monoclinic NaCuH2O2 (Pm, monoclinic) by SevenNet-l3i5 (machine-learned potential) (remark: without LO-TO splitting) -> ω_max(Γ) 3651 1/cm
tetragonal Sn2Pd (I4/mmm, tetragonal) by rev-vdW-DF2 (remark: without LO-TO splitting) -> ω_max(Γ) 122 1/cm
1T-SnSe2 (P-3m1, trigonal), (0001)-plane biaxial strain: +1% by PBE+D3(BJ) (remark: without LO-TO splitting) -> ω_max(Γ) 236 1/cm
ScAlN2 (R3m), -0.75% biaxial strain in the (10-10) plane by DFT-PBEsol (remark: without LO-TO splitting) -> ω_max(Γ) 695 1/cm
cubic NbZn2 (Fd-3m, cubic) by DFT-r2SCAN (remark: without LO-TO splitting) -> ω_max(Γ) 329 1/cm
CsCl-type MnHg by DFT-r2SCAN (remark: not the ground state; without LO-TO splitting) -> ω_max(Γ) 137 1/cm
AsTaBr8 (P2/m) by r²SCAN+D3(BJ)-ATM (remark: without LO-TO splitting) -> ω_max(Γ) 252 1/cm
rock-salt AlN, (001)-plane biaxial strain: -3% by DFT-PBEsol (remark: without LO-TO splitting) -> ω_max(Γ) 603 1/cm [measured: AlN (F-43m): highest zone-centre phonon = 646 cm⁻¹ (film, infrared spectroscopic ellipsometry)]
orthorhombic Mg3SeTe2 (Imm2, orthorhombic) by SevenNet-0 (machine-learned potential) (remark: without LO-TO splitting) -> ω_max(Γ) 255 1/cm
rhombohedral Ga7PAs6 (R3, rhombohedral) by PET-MAD-S 1.6 (machine-learned potential) (remark: without LO-TO splitting) -> ω_max(Γ) 336 1/cm
monoclinic CdHg2Zn3Te6 (Cm, monoclinic) by Stillinger-Weber (force field) (remark: without LO-TO splitting) -> ω_max(Γ) 269 1/cm
rhombohedral YHfC2 (R-3m, rhombohedral), cell parameters taken from YNbC2 by DFT-PBEsol (remark: without LO-TO splitting) -> ω_max(Γ) 644 1/cm